DFT results

Compound	Space group	Theory	Remark	Result	observed
GdIn3	Pm-3m	r²SCAN	-	E_form -0.53 eV/atom	-
zincblende beryllium telluride	-	vdW-DF2	-	lattice parameter a 5.779 Å	a = 5.627 Å (zincblende)
CrB-type NiPr	-	GGA-PBE	-	E_form -0.30 eV/atom	formation enthalpy -56.19 kJ/mol (powder, high-temperature direct synthesis calorimetry)
CsDyTe3Zn	Cmcm	rVV10	-	volume 36.4 Å³ per atom	volume 35.46 Å³/atom (153 K, diffraction)
hexagonal CrH	P63/mmc	optB86b-vdW	-	G_iso 162 GPa; orientation-averaged Young's modulus 402 GPa; isotropic Poisson ratio ν 0.240; stiffness matrix element C11 445 GPa; stiffness matrix element C12 174 GPa; stiffness matrix element C13 150 GPa	-
manganese metasilicate clinopyroxene	-	revPBE	-	calculated smallest direct gap 2.58 eV	-
tetragonal dimanganese boride	-	optB88-vdW	in its own antiferromagnetic order	magnetic moment per atom 0.00 μB/atom	-
fergusonite samarium niobate	-	GGA-PBE	-	low-frequency dielectric constant 20.3	static permittivity 17.3 (polycrystal, 95.6% dense, Hakki-Coleman microwave resonator)